{"formula": "triclinic Ta4AuBi10LaO28", "sg": "No. 1", "xc": "DFT (r2SCAN)", "density [g/cm³]": 9.18, "energy above competing phases [meV/atom]": 33, "cohesive energy [eV/atom]": 5.19}
{"formula": "orthorhombic InCd2AgS4", "sg": "No. 65", "xc": "r2SCAN+rVV10", "calculated band gap [eV]": 0.22}
{"formula": "orthorhombic FeTlO3", "sg": "No. 62", "xc": "r2SCAN+U", "volume [Å³ per atom]": 11.4, "measured": "volume 11.28 Å³/atom (diffraction)"}
{"formula": "rhombohedral Hg2K12AsTe5", "sg": "No. 166", "xc": "DD-r2SCANH with spin-orbit coupling", "excess of the least direct gap over the band gap by DD-r2SCANH [eV]": 0.00}